Computed values

| formula | symmetry | case | experimental value | theory | remark | result |
|---|---|---|---|---|---|---|
| Al4Ga3LiCa2 | No. 115 | - | - | DFT-PBEsol | - | C33 126.5 GPa; C44 43.17 GPa; Poisson's ratio (Hill) 0.217; polycrystalline longitudinal sound velocity 5.668 km s⁻¹; S-wave velocity of the polycrystalline material 3.409 km s⁻¹; θ_D from elastic constants 416.5 K |
| SnV2 | No. 139 | - | - | PBEsol+DMFT | - | computed band gap E_g 0.00 eV |
| Ga4Pb4GeS12 | No. 114 | - | band gap = 2.28 eV (optical absorption edge) | r2SCAN+rVV10 | - | computed band gap E_g 2.57 eV |
| Al5NiCo2 | No. 107 | -1.2% [100] uniaxial strain | - | DFT-PBEsol | - | volume 12.4 A^3/atom |
| C18H10Cl2N2O4 | No. 14 | under 6 GPa pressure | - | r2SCAN+D3(BJ) | doubtful: a label or description may not fit the structure that was computed | shortest center-to-vertex distance in the H coordination polyhedron 1.072 Å; longest center-to-vertex distance in the H coordination polyhedron 1.097 Å |
| As4GeS8 | F-43m | - | - | DFT-r2SCAN | - | strong-absorption onset (α = 10 μm⁻¹) 1.859 eV; reflectance R at λ = 589 nm 37.88 %; n(589 nm) 4.089; extinction coefficient at 589 nm 0.657; n(193 nm) 1.624; extinction coefficient at 193 nm 2.133 |
| C26H18N4Ni | No. 36 | under 3 GPa pressure | - | rVV10 | - | computed band gap E_g 1.16 eV |
| AlAu2Pd2 | No. 139 | - | - | PET-OMat-S (machine-learned potential) | - | bulk modulus 142 GPa |
| CuAgIrBr6 | R3 | -2.4% biaxial strain in the (0001) plane | - | PBEsol+DMFT | - | largest long-lived d-shell local moment in the paramagnetic state 0.000 μB; max. d-shell μ_inst 0.091 μB; QP mass enhancement 1.000 |
| MoV2S4Se2 | No. 187 | - | - | TASK | - | D(E) averaged from about 0.2 eV below to about 0.2 eV above E_F 0.114 states/eV per atom; spin polarisation near the Fermi level 53.30 %; maximum local spin moment 1.274 μB |
| Ni4PtCo2Fe | No. 47 | - | - | DFT-r2SCAN | - | polycrystalline longitudinal sound velocity 5.489 km s⁻¹; S-wave velocity of the polycrystalline material 2.821 km s⁻¹; θ_D from elastic constants 417.3 K |
| Pb2CdSeTe2 | I4/mmm | - | - | DFT-r2SCAN | - | volume 31.7 A^3/atom |
| SnZnPb2S4 | No. 25 | - | - | DFT-PBEsol | - | volume 23.0 A^3/atom |
| VTi4N4 | No. 87 | - | - | PET-OMat-S (machine-learned potential) | - | ΔH_f -1.57 eV atom⁻¹ |
| YBaBS4 | No. 12 | - | - | DFT-PBEsol | - | volume 22.2 A^3/atom |
| LuLiF4 | No. 13 | - | - | DFT-PBEsol | - | S-wave velocity of the polycrystalline material 1.986 km s⁻¹; θ_D from elastic constants 297.2 K |
| AuZnTa6 | No. 123 | - | - | DFT-r2SCAN | - | volume 17.4 A^3/atom |
| B2 PdMn | No. 221 | (001) in-plane biaxial strain of +1.2% | unstrained PdMn (Pm-3m): volume = 15.63 Å³/atom (diffraction) | WC | not the ground state | volume 14.6 A^3/atom |
| NbW3S3Se5 | P3m1 | - | - | DFT (LDA) | - | D(E) averaged from about 0.4 eV below to about 0.4 eV above E_F 0.257 states/eV per atom |
| Y2ScGaN4 | Pmm2 | - | - | revTPSS | doubtful: it includes the strain energy of another functional's geometry | ΔH_f -1.33 eV atom⁻¹ |
| ZnTe | No. 186 | initial space group P63mc, form 2 | - | DFT-PBEsol | - | energy relative to the P63mc (form 1) phase 0.190 meV per atom |
| Al3Zr2Hf2 | No. 191 | (0001) in-plane biaxial strain of +1% | - | N12-SX | - | computed band gap E_g 0.00 eV |
| Sn3S2Se4 | No. 156 | - | - | r2SCAN+D3(BJ) | - | volume 25.2 A^3/atom |
| SnWS2Se2 | No. 164 | - | - | rVV10 | - | volume 22.5 A^3/atom |
| PtTi2Zr | No. 40 | - | - | DFT-HSE06 | - | D(E) averaged from about 0.2 eV below to about 0.2 eV above E_F 0.842 states/eV per atom |
| wurtzstannite SnZnCu2S4 | - | under 12 GPa pressure | SnZnCu2S4 (tetragonal) at ambient pressure: density = 4.49 g/cm³ (directly measured) | DFT-HSE06 | - | cell length a 7.333 Å; b-axis lattice constant 6.363 Å; lattice parameter c 6.110 Å; mass per unit volume 5.119 g/cm^3; mean nearest-neighbor separation 2.234 Å; shortest center-to-vertex distance in the Zn coordination polyhedron 2.251 Å |
| double perovskite Ba2FeMoO6 | Fm-3m | -1.6% biaxial strain in the (110) plane | unstrained Ba2FeMoO6 (Fm-3m): volume = 13.13 Å³/atom (diffraction) | DFT-r2SCAN | - | volume 12.9 A^3/atom |
| GeSnS2Se2 | Cm | - | - | HSE06+D3(BJ) | doubtful | directionally averaged hole effective mass (harmonic mean) 0.514 m₀ |
| Mg4RbAs3 | No. 123 | - | - | DFT-PBEsol | - | volume 25.6 A^3/atom |
| Sc2GeSe4 | No. 12 | - | - | MACE-MPA-0 (machine-learned potential) | - | lowest Γ-point phonon frequency excluding acoustic modes (imaginary reported as negative) 53.82 cm⁻¹ |
| TaP | No. 63 | - | - | DFT (LDA) | - | D(E) averaged from about 0.2 eV below to about 0.2 eV above E_F 0.464 states/eV per atom; average v_F 4.651 10⁵ m/s |
| Co | Pm-3n | - | Co (phase not stated): ordered moment = 1.71 μB (for Co, spin moment, 3d plus 4s, neutron diffraction) | PBEsol+SOC | - | D(E) averaged from about 0.2 eV below to about 0.2 eV above E_F 1.221 states/eV per atom; maximum local spin moment 1.700 μB; max. abs. orbital moment on a single atom 0.079 μB |